When Bi2MoO6 in #13 is calculated with the learned potential PET-MAD, at its own relaxed structure and not DFT's, the volume in a learned potential, at its own relaxed structure is 15.08 Å³ per atom, the formation energy in a learned potential, at its own relaxed structures is -1.654 eV per atom and the energy above rivals in a learned potential, at its own relaxed structures is 94 meV per atom. In experiments on Bi2MoO6 (Pca21), the volume is 13.59 Å³/atom (diffraction).
When K2Na3B3 in P6/mmm is calculated with r²SCAN, the volume is 30.5 Å³/atom.
We ran r²SCAN on CuAl in #62 and found that its energy of formation is -0.21 eV/atom. Experimentally, CuAl (η2, C2/m) has a formation enthalpy of -0.207 eV/atom.
We ran r2SCAN+rVV10 on RePdP2 in #12 and found that its density is 9.44 g/cm³, its energy above competing phases is 178 meV/atom, its cohesive energy is 5.17 eV/atom and its states at Fermi level is 0.30 per eV per atom.
When MgHfAl in P3 is calculated with r²SCAN, the volume is 19.7 Å³/atom.
We ran r2SCAN+rVV10 on NiZrSe5 in #31 and found that its volume is 21.5 Å³/atom.
When CsCl-type RbBr in Pm-3m (no spin) is calculated with r²SCAN, the density is 3.90 g/cm³ and the cohesive energy is 3.01 eV/atom. As measured, RbBr (Fm-3m) has a density of 3.35 g/cm³ (single crystal, 300 K) and a cohesive energy of 140.8 kcal/mol.
When YCuTeS in #14 is calculated with r2SCAN+rVV10, the shear modulus is 33 GPa and the Young's modulus is 86 GPa.
When Mg4InPSe4 in #31 is calculated with r2SCAN+rVV10, the net moment is 0.00 μB/atom.
When a (001)-oriented surface of divanadium pentoxide in #11 is calculated with r2SCAN+rVV10, the surface energy is 0.14 J/m2.
When GdBi3O6 in I-42m is calculated with r2SCAN+rVV10 (remark: the magnetic order is undecided), the largest atomic moment is 6.86 μB, the magnetisation is 0.00 T and the lead of parallel spins over the best other order is -1 meV per magnetic atom.
We ran r2SCAN+rVV10 on Cd4AlPTe4 in P21 and found that its volume is 31.3 Å³/atom.
We ran r2SCAN+U on Ba8Y4CuW3O24 in I4/mmm and found that its volume is 15.0 Å³/atom.
We ran r²SCAN on BaIrTe3 in #15 and found that its density is 7.19 g/cm³, its energy above competing phases is 73 meV/atom, its cohesive energy is 4.18 eV/atom and its states at Fermi level is 0.31 per eV per atom.
We ran r2SCAN+rVV10 on MgCoCuZn2As3 in P21/m and found that its net moment is 0.00 μB/atom.
We ran HSE on LaCuSeS in #59 and found that its computed band gap is 0.23 eV.